| crystal | symmetry | case | theory | remark | result | measured |
|---|---|---|---|---|---|---|
| Sr2Ni4Si3 | I-4m2 | - | OFR2 | - | spin polarization P close to the Fermi level -12.97 %; maximum atom-resolved spin moment 0.377 μ_B | - |
| cubic TiCr2 | Fd-3m, #227 | at 16 GPa | HSEsol | - | DOS within ~0.2 eV of EF 0.332 states/eV per atom | - |
| monoclinic PtCu5 | P2/m, #10 | - | DFT (PBEsol) | - | mass density 11.75 g/cc; mean NN distance 2.509 Å; lattice constant a 4.358 Å; b lattice parameter 2.671 Å; unit cell dimension c 6.231 Å; β (conventional cell) 92.50 deg | - |
| rhombohedral LuAlB2O6 | R-3, #148 | +2.4% biaxial strain in the (0001) plane, other dimensions held | DFT (PBEsol) | - | optical absorption threshold at 10 per micron 6.025 eV; R at 589 nm 9.730 %; real part of the complex refractive index at 589 nm 1.907; extinction coefficient at 589 nm 0.000; real part of the complex refractive index at 193 nm 2.632; extinction coefficient at 193 nm 0.322 | - |
| monoclinic Pd3CoPtNi5 | Pm, #6 | +3% biaxial strain in the (001) plane | SevenNet-l3i5 (machine-learned potential) | doubtful: it relaxed to a cell whose proportions differ from the given one's by over 8% | volume 13.0 Å^3/atom | - |
| beta-Y2Si2O7 | C2/m | - | DFT (LDA) | doubtful: it includes the strain energy of another functional's geometry | heat of formation -3.61 eV per atom | - |
| Co2PtPd | P4/nmm | - | MS1 | - | DOS within ~0.2 eV of EF 0.596 states/eV per atom; spin polarization P close to the Fermi level -37.35 %; maximum atom-resolved spin moment 2.097 μ_B | - |
| monoclinic GeSi5 | P2/c, #13 | +1% biaxial strain in the (001) plane | DFT (PBEsol) | - | strain energy per atom 2.035 meV per atom; avg. in-plane stress (+ = tension) 1.576 GPa | - |
| rhombohedral Hf2Zr2N3 | R3m, #160 | -0.8% uniaxial strain along [0001] | PET-MAD-S 1.6 (machine-learned potential) | - | volume 13.5 Å^3/atom | - |
| Lu2C2N4O | C2/c | -0.5% biaxial strain in the (001) plane | hybrid DFT (HSE06) | - | longest N–X distance (X = first-shell neighbor) 1.227 Å; (001) out-of-plane strain 0.350 % | - |
| tetragonal Mn3Al5 | P4/mmm, #123 | - | RPA@PBEsol | doubtful: it includes the strain energy of another functional's geometry | heat of formation -0.21 eV per atom | - |
| SiO2 | I41/amd | +0.5% uniaxial strain along [100] | DFT (PBEsol) | - | volume 20.2 Å^3/atom | unstrained SiO2 (P3221): volume = 12.56 Å³/atom (diffraction) |